Calculated properties

Calculations on Hf2Ta3C5 (R-3m) (+2% biaxial strain in the (0001) plane, other dimensions held) with SevenNet-l3i5 (machine-learned potential) yield an elastic strain energy of 18.68 meV atom⁻¹ and an avg. in-plane stress (+ = tension) of 12.26 GPa.

Calculations on Mg6CdZnO8 (C2/m) (+1.5% uniaxial strain along [100]) with DFT-PBE yield a lattice constant a of 20.50 Å, a lattice parameter b of 3.045 Å, a lattice parameter c of 5.296 Å, a ρ of 4.557 g/cm^3, a nearest-neighbor distance averaged over all atoms of 2.137 Å and a minimum first-shell coordination distance d_min of Zn of 2.198 Å.

With PET-OMat-S (machine-learned potential), we obtain for Sc2YGa2N5 (R3m, No. 160) a bulk modulus K of 181 GPa.

With DFT-PBEsol, we obtain for Ca2TiSnO6 (Fm-3m, No. 225) a ρ of 4.669 g/cm^3, a nearest-neighbor distance averaged over all atoms of 2.103 Å, a lattice constant a of 7.871 Å and an average Ca-site bond length (12 nearest neighbors) of 2.783 Å.

With DFT (r2SCAN), we obtain for Y2HfGeO7 (Cm) (at 2.5 GPa) a me* of 0.61 mₑ.

With DFT-PBEsol, we obtain for Zn2SSe (P3m1, No. 156) an average volume per atom of 20.7 Å^3/atom.

Calculations on PbAl2SnO6 (I-42m, No. 121) with DFT (r2SCAN) yield an average volume per atom of 10.5 Å^3/atom.

Experiment gives Sn3N4 (Fd-3m) a density of 7.42 g/cm³ (γ, spinel) and a = 9.037 Å (powder, neutron diffraction). Calculations on spinel Sn3N4 (Fd-3m) with DFT-PBEsol yield a ρ of 7.400 g/cm^3, a nearest-neighbor distance averaged over all atoms of 2.123 Å, a lattice constant a of 9.045 Å and a d_avg (Sn site to first-shell neighbours) of 2.162 Å.

In the lab, PbSe (Fm-3m) shows a volume of 28.67 Å³/atom (298 K, diffraction). With DFT-PBE, we obtain for B1 PbSe an average volume per atom of 30.0 Å^3/atom.

With PET-OMAD-S (machine-learned potential), we obtain for TaNbP2 (Imm2, No. 44) (Imm2-ordered, unlike-pair fraction 33%) an energy relative to the Imm2 ordering with 17% unlike pairs of -1.056 meV atom⁻¹.

With DFT (r2SCAN), we obtain for In3AlAs4 (Pm, No. 6) a me* of 0.05 mₑ.

With DFT (r2SCAN), we obtain for TiTa2C3 (P-3m1, No. 164) (keeping the HfTa2C3 lattice) a calculated electronic band gap of 0.00 eV.

Experimentally, GeAs2Te4 (trigonal, R-3m) at ambient pressure has a density of 6.26 g/cm³ (X-ray density). Calculations on GeAs2Te4 (I-4m2, No. 119) (at a pressure of 2 GPa) with DFT-PBEsol yield a lattice constant a of 5.695 Å, a lattice parameter c of 11.35 Å, a ρ of 6.612 g/cm^3, a nearest-neighbor distance averaged over all atoms of 2.837 Å and an average As-site bond length (6 nearest neighbors) of 2.848 Å.

With DFT (r2SCAN), we obtain for Ti2W2CN (I-4m2, No. 119) an average volume per atom of 12.5 Å^3/atom.

Experimentally, HfN (Fm-3m) has a bulk modulus of 306 GPa (rock salt). With r2SCAN+SOC, we obtain for delta-HfN a bulk modulus K of 284 GPa.

With DFT-PBE, we obtain for Hf2NbMo2C5 (I4/mmm, No. 139) a ρ of 10.24 g/cm^3, a nearest-neighbor distance averaged over all atoms of 2.212 Å, a lattice constant a of 3.186 Å, a lattice parameter c of 22.43 Å and an average Hf-site bond length (6 nearest neighbors) of 2.268 Å.

Calculations on TiV2RuO6 (R3, No. 146) (+1% biaxial strain parallel to (0001)) with DFT-PBEsol yield an average volume per atom of 10.0 Å^3/atom.

Calculations on Al2PAs (P3m1, No. 156) (-3% biaxial strain parallel to (11-20)) with SevenNet-0 (machine-learned potential) yield an average volume per atom of 21.4 Å^3/atom.

Calculations on NiAs-type MgTe (P63/mmc) (+2% biaxial strain in the (10-10) plane) with BLYP yield a me* of 0.27 mₑ.

Calculations on W2SSe3 (Pmn21, No. 31) with PBE+D3(BJ) yield a total (electronic + ionic) dielectric constant of 12.9.

With DFT (r2SCAN), we obtain for ZrMoN2 (P3m1) an average volume per atom of 11.1 Å^3/atom.

With DFT-PBEsol, we obtain for KNaGa2Te4 (I422, No. 97) (+1% [110] uniaxial strain) a lattice constant a of 8.314 Å, a lattice parameter c of 6.832 Å, a ρ of 5.007 g/cm^3, a nearest-neighbor distance averaged over all atoms of 2.843 Å, a minimum first-shell coordination distance d_min of Ga of 2.651 Å and a longest center-to-vertex distance in the Ga coordination polyhedron of 2.655 Å.

With BKS (force field), we obtain for low cristobalite (SiO2) (+2.25% shear deformation between [110] and [001]) an elastic strain energy of 1.499 meV atom⁻¹ and a τ_shear of 1.623 GPa.

With DFT (LDA), we obtain for WO2F2 (Pmc21) an average volume per atom of 18.1 Å^3/atom.